Simulation summary

| formula | symmetry | system | method | result | experiment |
|---|---|---|---|---|---|
| (11-1)-oriented ordered AgAlTe0.5Se1.5 surface | #5 | - | r²SCAN | γ_surf 0.37 J/m^2 | - |
| cubic perovskite cesium cadmium tribromide | - | - | r2SCAN+rVV10 | volume 33.2 Å3/atom | volume 30.28 Å³/atom (diffraction) |
| (11-2)-oriented VFe3Si2 surface | #12 | - | r²SCAN | γ_surf 2.25 J/m^2 | - |
| Ir3Ge7 | Im-3m | - | r²SCAN | volume 16.5 Å3/atom | - |
| LiCuO | I4/mmm | (210) surface | r²SCAN | γ_surf 0.63 J/m^2 | - |
| Rb2EuF5 | #62 | - | r²SCAN | incompressibility 38 GPa | - |
| Cs2NiO2 | #139 | - | r2SCAN+U | modulus of rigidity 10 GPa; Young's modulus of elasticity 27 GPa | - |
| CaYBiSe4 | #62 | ion: Mn2+ | a hybrid's calculation of manganese's light (HSE06 ΔSCF on r2SCAN+U's structure, scaled to measurement) | emission energy E_em of Mn²⁺ 2.072 eV | - |
| ordered Mg0.75Zn0.25Te | #215 | nickel interstitial (Ni_i) | r²SCAN | binding energy of an extra nickel atom to the host lattice -1.76 eV; relaxation volume Ω_rel of an interstitial nickel atom 3.3 Å³; total magnetic moment of the cell with one extra Ni atom relative to the pristine cell 0.00 Bohr magnetons | - |
| ordered Zr0.125Ti0.875N | #225 | - | GGA-PBEsol | incompressibility 295 GPa | - |
| (120)-oriented Nb3As surface | #86 | - | r²SCAN | γ_surf 1.97 J/m^2 | - |
| CsYHgSe3 | #63 | - | r2SCAN+rVV10 | elongation of the equilibrium crystal shape 1.14; equilibrium morphology flatness 1.25; Wulff area fraction of the main facet family 33 %; Wulff-averaged surface energy 0.44 J/m^2; formation energy of a 5 nm nanoparticle -1.352 eV atom⁻¹; sphericity of the Wulff shape 0.90 | - |